First-principles data

Formula	Space group	System	Method	Remark	Result	experiment
MgO$_{2}$Zn	P3m1	+3% strain applied along the [0001] axis	vdW-DF-C09	-	strain energy E$_{s}$ 2.851 meV per atom; axial stress under uniaxial loading (tensile positive) 2.919 GPa	-
CdMgTe$_{2}$	R3m	-	DFT-PBEsol	doubtful	average high-frequency dielectric constant 7.029; long-wavelength index of refraction (isotropic average) 2.651	-
AlGa$_{7}$P$_{8}$	P$\bar{4}$m2	(001)-plane biaxial strain: +1.2%	MACE-MPA-0 (machine-learned potential)	-	atomic volume 21.1 A^3/atom	-
PtP2SnSe6	C2	+1% uniaxial strain along [001], other dimensions held	rev-vdW-DF2	-	effective mass of electrons 0.55 m_0	-
cubic Ag$_{2}$O	-	+0.8% strain applied along the [110] axis	DFT-PBE	-	lowest optical phonon frequency at Γ (imaginary shown as negative) 44.74 1/cm	-
cubic BaO$_{3}$Zr	Pm$\bar{3}$m	+0.5% strain applied along the [111] axis	HSE06@PBE	-	calculated bandgap energy 4.95 eV	unstrained BaO3Zr (perovskite, Pm-3m): band gap 5.0 eV (powder, optical spectroscopy)
Co$_{3}$FeMnNi$_{3}$	P$\bar{4}$m2	-	vdW-DF2	-	net magnetic moment μ 1.61 Bohr magnetons per atom	-
Ga$_{8}$S$_{3}$Se$_{5}$	P3m1	-	HSE06@PBE	-	calculated bandgap energy 1.91 eV	-
Cu2InGaO4	P2/m	on the lattice of Cu2InAlO4	revPBE	-	calculated direct gap E$_{g}$,dir 0.890 eV	-
CdO$_{2}$Zn	P3m1	-	DFT (r2SCAN)	-	harmonic average of the effective mass of holes over crystal directions 0.291 m_0	-
FeO$_{4}$Ti	C222	-	DFT-PBEsol	-	E$_{form}$ -2.13 eV per atom	-
4H-Ag	P63/mmc	+3% shear strain between [0001] and [11-20]	DFT-PBE	-	average Fermi velocity 13.21 10⁵ m/s; strain energy E$_{s}$ 0.900 meV per atom; τ$_{shear}$ 0.546 GPa	-
CdSeSnTe	C2	-	DFT-PBE	-	mass per unit volume 6.329 g/cm³; average nearest-neighbour interatomic distance 2.886 angstrom; a 8.700 angstrom; lattice parameter b 8.758 angstrom; lattice parameter c 7.428 angstrom; conventional unit cell angle β 125.7 °	-
Fe3Au3O8	R32	-2% biaxial strain in the (0001) plane	CHGNet 0.3.0 (machine-learned potential)	-	atomic volume 13.1 A^3/atom	-
CaO$_{6}$SrTi$_{2}$	Pmm2	+2.25% strain applied along the [100] axis	DFT (r2SCAN)	-	strain energy E$_{s}$ 4.654 meV per atom; axial stress under uniaxial loading (tensile positive) 5.568 GPa	-
LaTi3Si4	Pm	-1.2% biaxial strain in the (010) plane	revTPSS	-	density of states within about 0.2 eV of the Fermi energy 0.567 states/eV per atom	-